{"compound": "ordered AlP0.75As0.25", "space_group": "Pm, monoclinic", "system": "biaxial ε_∥ = -0.75%, (100) plane", "method": "PET-OMAD-S+D3(BJ) (machine-learned potential)", "volume [Å³/atom]": 20.3}
{"compound": "PbSnCS", "space_group": "P3m1", "method": "DFT-LDA", "volume [Å³/atom]": 22.5}
{"compound": "L12 Pt3Sn", "space_group": "Pm-3m, cubic", "system": "under 4 GPa", "expt.": "Pt3Sn (Pm-3m) at ambient pressure: volume 16.00 Å³/atom (diffraction)", "method": "DFT-LDA", "volume [Å³/atom]": 15.5}
{"compound": "In7AlP3Sb5", "space_group": "P3m1", "system": "+1.6% biaxial strain in the (0001) plane", "method": "vdW-DF2", "volume [Å³/atom]": 36.2}
{"compound": "FeNiS2", "space_group": "Fd-3m, cubic", "method": "DFT-LDA", "volume [Å³/atom]": 12.6}
{"compound": "LiOsO3", "space_group": "R-3c", "method": "DFT (PBEsol)", "volume [Å³/atom]": 9.8}
{"compound": "ordered Ge0.5Si0.5O2", "space_group": "P21, monoclinic", "system": "under 8 GPa", "method": "r2SCAN meta-GGA", "volume [Å³/atom]": 12.5}
{"compound": "ordered Cd0.8Zn0.2O", "space_group": "I4/mmm, tetragonal", "method": "DFT (PBE)", "volume [Å³/atom]": 13.1}
{"compound": "AgCu3Ni2Sn2", "space_group": "R3m, rhombohedral", "system": "under 2.5 GPa", "method": "PET-OMat-S (machine-learned potential)", "volume [Å³/atom]": 14.4}
{"compound": "Hf2ZrNbSi4", "space_group": "Pmmm", "system": "at 12 GPa", "method": "MACE-MPA-0 (machine-learned potential)", "volume [Å³/atom]": 16.0}
{"compound": "W2TiIrO8", "space_group": "Cmm2", "method": "PW91", "volume [Å³/atom]": 11.2}
{"compound": "sodium bismuth disulfide (NaBiS2)", "space_group": "R-3m, rhombohedral", "system": "uniaxial strain ∥ [11-20]: +1%", "method": "r2SCAN meta-GGA", "volume [Å³/atom]": 24.0}
{"compound": "A15 Nb3Au", "system": "uniaxial strain ∥ [111]: -1%", "expt.": "unstrained Nb3Au (Pm-3n): volume 17.66 Å³/atom (diffraction)", "method": "r2SCAN meta-GGA", "volume [Å³/atom]": 17.7}
{"compound": "M'-yttrium orthotantalate", "system": "uniaxial strain ∥ [001]: +2%", "expt.": "unstrained YTaO4 (P2/c): volume 12.21 Å³/atom (diffraction)", "method": "PET-OMAD-S (machine-learned potential)", "volume [Å³/atom]": 12.2}
{"compound": "gallium(III) antimonide (GaSb)", "space_group": "I-4m2, tetragonal", "system": "under 1 GPa", "method": "optB88-vdW", "volume [Å³/atom]": 24.9}
{"compound": "Ru5Pt3", "space_group": "Pmm2, orthorhombic", "system": "uniaxial strain ∥ [100]: -1%", "method": "DFT (PBE)", "volume [Å³/atom]": 14.4}
{"compound": "wurtzite SiGe", "space_group": "P63mc", "system": "+2.4% biaxial strain in the (0001) plane", "method": "r2SCAN meta-GGA", "volume [Å³/atom]": 22.2}
{"compound": "K2SbNbO6", "space_group": "Pmm2, orthorhombic", "system": "biaxial ε_∥ = -3%, (100) plane", "method": "DFT (PBEsol)", "volume [Å³/atom]": 12.0}
{"compound": "Cr2Se2Te", "space_group": "R3m, rhombohedral", "method": "rev-vdW-DF2", "volume [Å³/atom]": 21.3}
{"compound": "BaV2B2O7", "space_group": "Cmcm, orthorhombic", "method": "PBE+U", "volume [Å³/atom]": 13.2}
{"compound": "Bi2FeAlO6", "space_group": "R3, rhombohedral", "system": "biaxial ε_∥ = +3%, (0001) plane", "method": "r2SCAN meta-GGA", "remark": "not the ground state", "volume [Å³/atom]": 12.4}
{"compound": "TaNbBi2", "space_group": "Pc", "method": "DFT (PBEsol)", "volume [Å³/atom]": 22.4}
{"compound": "ordered GaAs0.75P0.25", "space_group": "Cm, monoclinic", "system": "biaxial ε_∥ = -2%, (001) plane", "method": "GFN1-xTB (tight binding)", "volume [Å³/atom]": 23.0}
{"compound": "AgCuSnSe3", "space_group": "Cm, monoclinic", "system": "uniaxial strain ∥ [100]: -1.5%", "method": "MACE-MPA-0 (machine-learned potential)", "volume [Å³/atom]": 26.0}
{"compound": "InGaAl2O6", "space_group": "Cm", "system": "+1.5% biaxial strain in the (010) plane", "method": "MACE-MPA-0 (machine-learned potential)", "volume [Å³/atom]": 11.4}
{"compound": "Mo", "space_group": "Im-3m", "expt.": "volume 15.57 Å³/atom (diffraction)", "method": "DFT (PBEsol)", "volume [Å³/atom]": 15.4}
{"compound": "Ga2AlN3", "space_group": "Immm, orthorhombic", "system": "uniaxial strain ∥ [100]: -3%", "method": "DFT-LDA", "volume [Å³/atom]": 8.7}
{"compound": "HfTa3C2O2", "space_group": "P3m1, trigonal", "method": "DFT (PBE)", "volume [Å³/atom]": 11.7}
{"compound": "ordered Zr0.4Ti0.6N", "space_group": "C2/m, monoclinic", "system": "uniaxial strain ∥ [001]: +2%", "method": "DFT (PBEsol)", "volume [Å³/atom]": 10.5}
{"compound": "Pt2Bi3As", "space_group": "P21, monoclinic", "method": "PET-OMAD-S (machine-learned potential)", "volume [Å³/atom]": 23.4}
{"compound": "Li3Zn", "space_group": "Fm-3m", "method": "PW91", "volume [Å³/atom]": 16.5}
{"compound": "cubic antiperovskite Ba3NAs", "system": "uniaxial strain ∥ [111]: -0.5%", "method": "r2SCAN meta-GGA", "remark": "doubtful: two programs disagree under PBEsol", "volume [Å³/atom]": 31.6}